| Crystal | Symmetry | Case | Theory | Remark | Calculated VBM–CBM gap [eV] | measured |
|---|---|---|---|---|---|---|
| HfZrCo2Cu2Zn2 | P-4m2 | - | HISS | - | 0.00 | - |
| Cu2HgTiS4 | I-42m | - | HSE06 | - | 1.30 | - |
| Sr2ZrO2Se2 | I4/mmm | - | mBJ | - | 2.48 | - |
| ScBi3Ti2O9 | C2/m | - | PBEsol | - | 0.00 | - |
| NbPt2SSe5 | P3m1 | at 2 GPa | rev-vdW-DF2 | - | 0.00 | - |
| Ni5AgCu4Sb2 | Cm | - | r2SCAN | - | 0.00 | - |
| CsTaBr3 | P6_3/mmc | - | PBEsol | - | 0.00 | - |
| Pt4Al | I4/m | - | HSE06 | - | 0.00 | - |
| Ba2LaTaO6 | R-3 | +0.75% uniaxial strain along [1-100] | evGW0@r2SCAN | doubtful: the cells may differ in a second way, such as a distortion that only some of them made, so their differences needn't come from the stated change | 5.38 | - |
| Ag3GeF7 | R3m | - | r2SCAN | - | 1.23 | - |
| Ba2BiTaO6 | R-3 | - | HSE06 | doubtful: the cell's symmetry or starting geometry may have kept it from a lower structure | 3.60 | Ba2BiTaO6 (R-3): band gap = 3.2 eV (film, 40 nm, optical absorption) |
| Ga4SnSb2Te | Cm | - | HSE06 | - | 0.00 | - |
| NaBaZrNbO6 | F-43m | - | LDA | - | 2.31 | - |
| Hf2TiSiO8 | Cmm2 | -3% biaxial strain in the (001) plane, other dimensions held | GLLB-SC | - | 4.53 | - |
| MgCd2SnO4 | Imm2 | at 10 GPa | HSE06 | - | 0.00 | - |
| Ba2UMnS6 | Fm-3m | +1.5% uniaxial strain along [110], other dimensions held | HSE06 | - | 1.29 | - |